Simulation summary

Compound; Symmetry; System; Functional; Remark; Volume [Å³ per atom]; experiment
B4 MgSe; -; -; DFT (PBEsol); -; 26; -
Ag2SnSb2; R-3m; -; r2SCAN meta-GGA; -; 25; -
Sr6SiGeO2; Imm2; pressurized to 1 GPa; rev-vdW-DF2; doubtful: the cell isn't fully relaxed; 25; -
SrCaSnO4; Pmc21; -; DFT (PBEsol); -; 14; -
kesterite-type Cu2ZnSnS4; -; -; vdW-DF-cx; -; 20; volume = 20.02 Å³/atom (293 K, diffraction)
Hg2Zn3S4Se; R3m; -; DFT (PBEsol); -; 22; -
BaPbTi2O6; Pmm2; -; MACE-MPA-0 (machine-learned potential); -; 14; -
PbSi5; C2/m; +1.2% equibiaxial strain in (001); r2SCAN meta-GGA; -; 23; -
Nb2CuAl3; R-3m; -; r²SCAN+D3(BJ)-ATM; -; 15; -
La2Fe2Al2C; C2/m; -; DFT (PBEsol); -; 18; -
Sr4MgTe5; I4/mmm; -; PET-OMat-S (machine-learned potential); -; 36; -
chalcopyrite In0.5Ga0.5P; I-42d; -; OFR2; -; 23; -
Ge5Si3; Cm; -; Tersoff (force field); -; 22; -
HfZrMoZn; P4mm; -; vdW-DF3-opt2; -; 18; -
CdNi; R-3m; -; optB86b-vdW; -; 15; CdNi (Fd-3m): volume = 15.39 Å³/atom (diffraction)
Cd4S3O; Cm; -; DFT (PBEsol); -; 22; -
CrSi; P213; -; HSE06 hybrid DFT; -; 12; volume = 12.33 Å³/atom (diffraction)
In3AlSb2Te6; C2/m; -; DFT (PBEsol); -; 30; -
YSi2; I4/mmm; -; PET-OMAD-S (machine-learned potential); -; 21; YSi2 (P6/mmm): volume = 17.53 Å³/atom (diffraction)
AuCrO2; R-3m; -; DFT (PBEsol); not the ground state; 12; -
ZrTiZnN; P2/m; -; optPBE-vdW; -; 15; -
WNb4; C2/m; -; r2SCAN meta-GGA; -; 17; -
CsZn4P2As; P4/mmm; -; r²SCAN+D3(BJ); -; 22; -
NaO2Cl; C2/c; -; MACE-MPA-0 (machine-learned potential); -; 16; -